Simulation summary

vdW-DF-cx gives AgPd₂Sc₃ in P4/mmm a calculated band gap E_g of 0.00 eV. r²SCAN+rVV10 predicts that Li₂BaSiO₄ (lithium barium orthosilicate) in I4̄2m (under biaxial strain of +2% in the (100) plane, other dimensions fixed) has a calculated band gap E_g of 5.12 eV. HSE06+D3(BJ) predicts that Al₂NP in R3m has a calculated band gap E_g of 0.32 eV. GW (G₀W₀@PBE) gives Mg₂Si (magnesium silicide) in Fm3̄m a calculated band gap E_g of 0.59 eV. When it is measured, the band gap is 0.77 eV (extrapolated to 0 K).